ScPd5Sb (P4/mmm) was studied in PBEsol+DMFT, where its computed band gap equals 0.00 eV.

Within HSE06, Cs2ScAgCl6 (Fm-3m) is found to have a computed band gap of 4.97 eV.

Nb11W (Immm) (at 10 GPa) was studied in HSE06, where its computed band gap equals 0.00 eV.

Within LAK, YGe2TaO8 (I-4m2) (+4.5% [001] uniaxial strain, lateral dimensions fixed) is found to have a computed band gap of 3.78 eV.

Within HSE06, Hf3SiO8 (I-42m) is found to have a computed band gap of 6.30 eV.

MnCo2Pt8 (C2/m) (keeping the MnCo2Ni8 lattice) was studied in r2SCAN, where its computed band gap equals 0.00 eV.

Within PBEsol, Y4GeBiSe2 (Imma) ((001) plane strained biaxially by -3%) is found to have a computed band gap of 0.00 eV.

Within DD-PBE0, ordered Zr0.5Ti0.5O2 (I-4m2) is found to have a computed band gap of 3.86 eV. In experiments on Zr0.5Ti0.5O2 (alloy, Pbcn), the band gap is 3.65 eV (diffuse reflectance at room temperature).

Within HSE06+D3, AuSbS2 (Pnma) is found to have a computed band gap of 1.42 eV.

AlVNb2O8 (Cm) (spin-polarized, FM) was studied in HSE06, where its computed band gap equals 2.65 eV.

lanthanum gallium oxide (Imma) was studied in HSE12, where its computed band gap equals 5.77 eV. As measured, LaGaO3 (Pnma) has a band gap of 4.4 eV.

Within PBEsol, Be2Cd3SSe4 (I-4m2) ((001) plane strained biaxially by +3%) is found to have a computed band gap of 1.05 eV.

B4N2PAs (Cm) (on the lattice of B4N2PSb) was studied in HSE06, where its computed band gap equals 0.00 eV.

Within HSE06, hexagonal strontium nickelate (P63/mmc) ((11-20) plane strained biaxially by +0.8%) is found to have a computed band gap of 3.12 eV.

AuPd3 (Cmmm) (at 6 GPa) was studied in OFR2, where its computed band gap equals 0.00 eV.

Within r2SCAN, Ti3Cu4 (I4/mmm) ((001) plane strained biaxially by -2.4%) is found to have a computed band gap of 0.00 eV.

Within PBEsol, H2V2O5 (C2/m) (biaxially strained by +2.4% in the (001) plane, cell otherwise fixed) is found to have a computed band gap of 0.00 eV. In experiments on H2V2O5 (C2/m), the optical gap is 1.2 eV (nanostructure, absorption onset from reflectance).

Within HLE17, CdSiN2 (I-42d) (biaxially strained by +2.4% in the (001) plane, cell otherwise fixed) is found to have a computed band gap of 1.98 eV.

Within r2SCAN, ordered Ta0.5Nb0.5W0.5Mo0.5 (Cmmm) is found to have a computed band gap of 0.00 eV.

HgCd2S2Se (P3m1) (keeping the HgZn2S2Se lattice) was studied in HSE06, where its computed band gap equals 1.24 eV.

BaAl2HfO6 (P4/mmm) was studied in HSE06@PBE, where its computed band gap equals 3.85 eV.

Within HSE06, LaB6 (P4/mmm) (on the lattice of PuB6) is found to have a computed band gap of 0.00 eV.

Within GAM, AgInOS (P21/c) (keeping the AgGaOS lattice) is found to have a computed band gap of 0.39 eV.

Y3Tl (Pm-3m) (+1.5% biaxial strain in the (111) plane, other dimensions held) was studied in OFR2, where its computed band gap equals 0.00 eV.

AgTl5 (P4/mmm) was studied in HSE06, where its computed band gap equals 0.00 eV.

Within mBJ, Ca3YNP2 (Immm) (-0.75% uniaxial strain along [001]) is found to have a computed band gap of 1.26 eV.

Ba5ZnCd5 (Amm2) (-1% biaxial strain in the (001) plane) was studied in HSE06, where its computed band gap equals 0.00 eV.

Within LDA, Mn8Ge (I4/mmm) (biaxially strained by +1.6% in the (001) plane, cell otherwise fixed) is found to have a computed band gap of 0.00 eV.

C12H4F4Cl2O2 (P-1) was studied in optPBE-vdW, where its computed band gap equals 1.19 eV.

Sr2Ca2SiGe (Imma) (-3% biaxial strain in the (001) plane) was studied in r2SCAN, where its computed band gap equals 0.45 eV.

Within HSEsol, Na2ScInCl6 (R3) (uniaxial strain ∥ [1-100]: +2.25%) is found to have a computed band gap of 3.67 eV.

Within r2SCAN, K2SnI6 (P4/mnc) is found to have a computed band gap of 0.94 eV.